First-principles data

r2SCAN meta-GGA run on Tm₃PbB in Pm3̄m, cubic finished: magnetic moment per atom = 1.10 μB/atom
DFT (PBEsol) run on L12 FePd₃ in Pm3̄m, cubic, ferromagnetic (111) sheets with alternating magnetization finished: magnetic moment per atom = 0.00 μB/atom; vs measured: FePd3 (Pm-3m): saturation moment per atom = 1.147 μB (experimental moment per unit cell)
r2SCAN meta-GGA run on Fe₅Co₆In in Immm, orthorhombic, (001) biaxial strain, ε_∥ = +1.6%, ε_⊥ = 0 finished: magnetic moment per atom = 2.08 μB/atom
r2SCAN meta-GGA run on rhombohedral vanadium sesquioxide, under +2.25% shear between [0001] and [112̄0] finished: magnetic moment per atom = 0.80 μB/atom
r2SCAN meta-GGA run on PuCl₃ (plutonium trichloride) in P6₃/mmc, hexagonal finished: magnetic moment per atom = 1.25 μB/atom
DFT (PBEsol) run on MnSe (manganese selenide) in P6₃/mmc, hexagonal, ↑↑↓↓ spin order finished: magnetic moment per atom = 0.00 μB/atom
DFT (PBEsol) run on PtCo3 in Pm-3m, -2.4% biaxial strain in the (110) plane finished: magnetic moment per atom = 1.34 μB/atom
DFT (PBEsol) run on BaMn₂NP in Cmcm, orthorhombic, under 2.5 GPa (remark: not the ground state) finished: magnetic moment per atom = 0.45 μB/atom
DFT (PBEsol) run on Fe₂AuPdNi₄ in P4/mmm, tetragonal finished: magnetic moment per atom = 1.11 μB/atom
PBEsol+SOC run on rutile vanadium dioxide, +2.4% strain applied along the [110] axis finished: magnetic moment per atom = 0.33 μB/atom
DFT-LDA run on defect chalcopyrite manganese gallium selenide, +1% axial strain along [001] at fixed cross-section finished: magnetic moment per atom = 0.71 μB/atom
r2SCAN meta-GGA run on Ru₂Cu₇Al₃ in I4̄m2, tetragonal finished: magnetic moment per atom = 0.09 μB/atom